With r²SCAN, we obtain for a (10-11)-oriented surface of TiSe (No. 187) a surface energy of 1.25 J/m^2.

Calculations on the (100) surface of TaPt3 (Pmmn) with r²SCAN yield a surface energy of 2.00 J/m^2.

Calculations on Mg2SiO4 (No. 164) with HSE06 yield a computed smallest direct band-gap energy E_g,dir of 6.67 eV. Experimentally, Mg2SiO4 (forsterite, Pnma) has an optical gap of 7.5 eV (single crystal, onset of absorption, possibly excitonic, band gap may be higher, optical transmission).

Calculations on Fe3Ni3Pt2 (No. 47) with r²SCAN yield a K_0 of 209 GPa.

Calculations on V3In2C (No. 213) with r²SCAN (remark: the magnetic order is undecided) yield a net magnetic moment μ of 0.01 μB/atom.

With HSE06, we obtain for Ba5P4 (No. 64) a computed E_gap of 1.58 eV.

Calculations on Sr3Ni2H9 (No. 139) with r²SCAN yield a K_0 of 62 GPa.

Calculations on Ti5Si4 (Pnma) with r²SCAN yield an E_form of -0.81 eV atom⁻¹. When Ti5Si4 (P41212) is measured, the formation enthalpy is -707 kJ/mol (direct reaction calorimetry).

With r²SCAN, we obtain for CaGa3 (No. 221) a net magnetic moment μ of 0.00 μB/atom.

Calculations on the (105) surface of Fe2Co (I4/mmm) with r²SCAN yield a work function Φ of 4.40 eV.

With r²SCAN, we obtain for a (0 0 1)-oriented surface of SrSc2F8 (No. 121) a surface energy of 0.58 J/m^2.

Calculations on the (10-12) surface of SrPt2B (P6222) with r²SCAN yield a work function Φ of 3.40 eV.

Calculations on Cr3Rh3S8 (No. 2) with r²SCAN yield an atomic volume of 16.4 Å3/atom.

With HSE06, we obtain for Mg2NbN3 (No. 12) a computed E_gap of 1.78 eV.

With r2SCAN+U, we obtain for MgMn5O8 (I-4m2) a volumetric mass density of 4.55 g/cc and an energy relative to competing phases of 2 meV atom⁻¹.

With PBEsol+DMFT at 600 K with a fixed double counting, paramagnetic, we obtain for Ti3NiC (No. 63) a charge gap of the paramagnetic DMFT solution of 0.0 eV, a m*/m_band (DMFT) of 1.17, a Sommerfeld constant per formula unit calculated within DMFT of 10.8 mJ/(mol K²), a maximum root-mean-square z component of the instantaneous local moment in DMFT of 1.59 Bohr magnetons and a maximum persistent local moment μ_loc (one Cartesian component, paramagnetic DMFT) of 0.11 Bohr magnetons.

With r²SCAN, we obtain for NaScSnO4 (Pmc21) an atomic volume of 11.9 Å3/atom.

Calculations on 211 MAX phase Nb2AlC with r²SCAN yield an E_form of -0.60 eV atom⁻¹.

Calculations on B11 TiAu with the RPA on formation and cohesion (on r2SCAN's orbitals) yield a RPA cohesive energy of 4.38 eV atom⁻¹.

Calculations on Ni4ZnAl3 (No. 47) with r²SCAN yield a shear modulus of elasticity of 71 GPa and an elastic modulus (E) of 188 GPa.

Calculations on a (1 1 0)-oriented surface of TiPN3 (No. 15) with r²SCAN yield an ionization potential (IP) of 6.38 eV.

With r2SCAN+U, we obtain for HfV2O6 (No. 60) a maximum local magnetic moment of 0.78 Bohr magnetons, a spontaneous magnetization of 0.25 T and an energy advantage of parallel spin alignment over the best alternative arrangement of 1 meV per magnetic atom.

Calculations on the (10-12) surface of Zr5Al3N (P63/mcm) with LDA yield a surface energy of 2.08 J/m^2.

Calculations on HgP (No. 166) with the RPA on formation and cohesion (on r2SCAN's orbitals) yield a compound formation energy from RPA total energies of -0.01 eV atom⁻¹ and a RPA cohesive energy of 1.89 eV atom⁻¹.

Calculations on K2S (Fm-3m) with HSE06 yield a computed smallest direct band-gap energy E_g,dir of 3.57 eV.

Calculations on InVO4 (Cmcm) with r2SCAN+rVV10 yield an atomic volume of 13.3 Å3/atom. When it is measured, the volume is 13.53 Å³/atom (diffraction).

Calculations on KAuO2 (No. 47) with r²SCAN yield a K_0 of 57 GPa.

Calculations on FeRh3 (No. 187) with r²SCAN yield a maximum local magnetic moment of 3.18 Bohr magnetons, a spontaneous magnetization of 0.00 T, a magnitude of the spin polarisation P at the Fermi energy of 0.00 % and an energy advantage of parallel spin alignment over the best alternative arrangement of -46 meV per magnetic atom.

Calculations on MnCuGa (Imma) with r²SCAN yield a K_0 of 112 GPa.

With r2SCAN+rVV10, we obtain for the (001) surface of BaSn3S4 (Pm) a surface energy of 0.56 J/m^2.

Calculations on SmRhGe3 (No. 107) with r²SCAN (remark: 4f moments left out) yield a net magnetic moment μ of 0.00 μB/atom.

With r²SCAN, we obtain for a (1 1 -2)-oriented surface of Y5Mo2O12 (No. 12) an ionization potential (IP) of 4.10 eV.